formula & space group & system & theory & remark & theoretical bandgap energy [eV] & observed \\
\hline
Rh7Au2 & No. 162 & - & DFT (PBEsol) & - & 0.00 & - \\
ordered TiS1.2Te0.8 & No. 156 & - & HSE06+D3(BJ) & - & 0.00 & - \\
Y3Si2C2 & I4/mmm & - & HSE06 hybrid DFT & - & 0.00 & - \\
Pd7PbP2 & No. 139 & +2.4% biaxial strain in the (001) plane, other dimensions held & MS-B86bl & - & 0.00 & - \\
ZrTi2V6 & No. 12 & on the lattice of ZrTi2Nb6 & r2SCAN meta-GGA & - & 0.00 & - \\
ordered Si0.5Ge0.4Sn0.1 & No. 44 & at 2 GPa & GFN1-xTB (tight binding) & doubtful: the gap is so narrow that the bands may be crossed or inverted & 0.08 & - \\
ErNiSb & No. 216 & on the lattice of ErNiBi & HSE06 hybrid DFT & doubtful & 0.24 & - \\
Li2TeF6 & P312 & - & DFT (PBEsol) & - & 3.41 & - \\
C2H8BrN & C2/m & - & vdW-DF & - & 4.99 & - \\
ordered HgS0.25Se0.75 & No. 12 & on the lattice of Pb4SSe3 & DFT (PBEsol) & - & 0.00 & - \\
MgMoIr2 & No. 123 & - & GW (G0W0@PBEsol) & - & 0.00 & - \\
HfFe2 & No. 227 & on the lattice of HfMo2 & HISS & - & 0.00 & - \\
Pb2ZrO4 & No. 139 & at 12 GPa & M06-HF & - & 8.95 & - \\
MnTiVTe4 & Cm & - & DFT-LDA & not the ground state & 0.00 & - \\
beta-HgS & No. 216 & -1.2% uniaxial strain along [111] & rSCAN & - & 0.00 & HgS (F-43m): optical gap = 0.54 eV (film, absorption edge from transmission and reflection) \\
ScMn2Al5 & I4/mmm & - & DFT-LDA & - & 0.00 & - \\
IrCu4Al2 & No. 166 & - & DFT (PBEsol) & - & 0.00 & - \\
BeCdHgTe3 & No. 8 & - & HSE06 hybrid DFT & - & 1.52 & - \\
pyrite-type SnO2 & - & +3.38% shear strain between [110] and [001] & GW (G0W0@r2SCAN) & - & 2.61 & SnO2 (phase not stated): band gap = 3.5 eV (approximate value, undoped n-type) \\
La2MoWN6 & No. 146 & on the lattice of Lu2MoWN6 & DD-r2SCANH & - & 1.54 & - \\
In2PbZrO6 & R3 & - & HSE06 hybrid DFT & - & 3.60 & - \\
ZnSnS3 & No. 148 & - & HSE06+D3(BJ) & - & 2.24 & - \\
Mn3Al5 & No. 123 & - & PBEsol+DMFT & - & 0.00 & - \\
PbSrPBr & No. 160 & on the lattice of BaSrPBr & DSH & - & 1.97 & - \\
C2H2N2Se & No. 62 & - & r2SCAN-L & - & 1.81 & - \\
PtNiSi2 & No. 6 & +0.8% biaxial strain in the (001) plane & LAK & - & 0.00 & - \\
Sc2LiCu2 & No. 139 & on the lattice of Sc2PtCu2 & vdW-DF-cx & - & 0.00 & - \\
VCo2Ge & No. 225 & - & HSE06 hybrid DFT & - & 0.00 & - \\
TaIrCoCu & No. 216 & - & r2SCAN meta-GGA & - & 0.00 & - \\
ordered Ga0.25Al0.75Sb & No. 215 & - & HSE06@PBE & - & 1.02 & - \\
LaCrCl2F4 & No. 139 & spins ferromagnetic & PBEsol+U & - & 2.10 & - \\
C18H10Te2 & No. 14 & - & vdW-DF3-opt2 & - & 1.84 & - \\